strontium cobalt rhenium oxide Sr2CoReO6 [#14]; r2SCAN+U; bulk over shear modulus 2.56; longitudinal sound speed 5.70 km/s; transverse sound speed 2.89 km/s; mean sound speed 3.24 km/s; Debye temperature 417 K; minimum lattice thermal conductivity 1.2 W/(m K)
CsGa3S5 [P21/c]; r2SCAN+rVV10; bulk over shear modulus 1.58; longitudinal sound speed 3.50 km/s; transverse sound speed 2.05 km/s; mean sound speed 2.27 km/s; Debye temperature 229 K; minimum lattice thermal conductivity 0.48 W/(m K)
Heusler AlVNi2; r2SCAN (remark: metallic, and in good metals electrons carry most of the heat); bulk over shear modulus 3.12; longitudinal sound speed 6.48 km/s; transverse sound speed 3.07 km/s; mean sound speed 3.46 km/s; Debye temperature 451 K; minimum lattice thermal conductivity 1.4 W/(m K) [lab value: Debye temperature 358 K (calorimetric, low-temperature specific heat)]
hafnium nickel arsenide Hf3Ni3As4 [#220]; r2SCAN; bulk over shear modulus 2.08; longitudinal sound speed 4.91 km/s; transverse sound speed 2.66 km/s; mean sound speed 2.97 km/s; Debye temperature 352 K; minimum lattice thermal conductivity 0.90 W/(m K)
Ca-Cu-Au-Al compound Ca2Cu3AuAl4 [#115]; r2SCAN (remark: metallic, and in good metals electrons carry most of the heat); bulk over shear modulus 2.46; longitudinal sound speed 4.85 km/s; transverse sound speed 2.49 km/s; mean sound speed 2.79 km/s; Debye temperature 315 K; minimum lattice thermal conductivity 0.79 W/(m K)
ordered Hg0.8Cd0.2Se [#156]; r2SCAN+rVV10; bulk over shear modulus 4.28; longitudinal sound speed 3.04 km/s; transverse sound speed 1.28 km/s; mean sound speed 1.45 km/s; Debye temperature 141 K; minimum lattice thermal conductivity 0.33 W/(m K)
Y3Ni2Pd [P4/mmm]; r2SCAN (remark: metallic, and in good metals electrons carry most of the heat); bulk over shear modulus 2.49; longitudinal sound speed 4.55 km/s; transverse sound speed 2.33 km/s; mean sound speed 2.61 km/s; Debye temperature 286 K; minimum lattice thermal conductivity 0.70 W/(m K)
CuBaSbTe3 [#11]; r2SCAN+rVV10; bulk over shear modulus 1.75; longitudinal sound speed 3.26 km/s; transverse sound speed 1.86 km/s; mean sound speed 2.06 km/s; Debye temperature 193 K; minimum lattice thermal conductivity 0.38 W/(m K)
yttrium rhodium selenide Y3RhSe2 [#71]; r2SCAN (remark: metallic, and in good metals electrons carry most of the heat); bulk over shear modulus 1.97; longitudinal sound speed 4.60 km/s; transverse sound speed 2.53 km/s; mean sound speed 2.82 km/s; Debye temperature 290 K; minimum lattice thermal conductivity 0.64 W/(m K)
bismuth mercury nitride BiHgN [#12]; r2SCAN+rVV10 (remark: metallic, and in good metals electrons carry most of the heat); bulk over shear modulus 2.76; longitudinal sound speed 1.74 km/s; transverse sound speed 0.86 km/s; mean sound speed 0.97 km/s; Debye temperature 92 K; minimum lattice thermal conductivity 0.20 W/(m K)
manganese chromium titanium oxide MnCr2TiO6 [#146]; r2SCAN+U; bulk over shear modulus 2.24; longitudinal sound speed 8.22 km/s; transverse sound speed 4.34 km/s; mean sound speed 4.86 km/s; Debye temperature 666 K; minimum lattice thermal conductivity 2.0 W/(m K)
thallium silver telluride Tl3AgTe2 [#14]; r2SCAN+rVV10; bulk over shear modulus 2.87; longitudinal sound speed 2.22 km/s; transverse sound speed 1.08 km/s; mean sound speed 1.22 km/s; Debye temperature 116 K; minimum lattice thermal conductivity 0.25 W/(m K)
calcium yttrium sulfide Ca3Y5S8 [#166]; r2SCAN (remark: metallic, and in good metals electrons carry most of the heat); bulk over shear modulus 1.54; longitudinal sound speed 6.31 km/s; transverse sound speed 3.72 km/s; mean sound speed 4.12 km/s; Debye temperature 440 K; minimum lattice thermal conductivity 0.98 W/(m K)
La6P3TeS2 [C2/m]; r2SCAN+rVV10 (remark: metallic, and in good metals electrons carry most of the heat); bulk over shear modulus 1.77; longitudinal sound speed 4.91 km/s; transverse sound speed 2.79 km/s; mean sound speed 3.10 km/s; Debye temperature 304 K; minimum lattice thermal conductivity 0.63 W/(m K)
NiAuAl4 [P4/mmm]; r2SCAN (remark: metallic, and in good metals electrons carry most of the heat); bulk over shear modulus 2.24; longitudinal sound speed 5.57 km/s; transverse sound speed 2.95 km/s; mean sound speed 3.30 km/s; Debye temperature 385 K; minimum lattice thermal conductivity 0.98 W/(m K)
sodium tantalum nitride NaTaN2 [#166]; r2SCAN; bulk over shear modulus 1.38; longitudinal sound speed 5.98 km/s; transverse sound speed 3.63 km/s; mean sound speed 4.01 km/s; Debye temperature 523 K; minimum lattice thermal conductivity 1.4 W/(m K)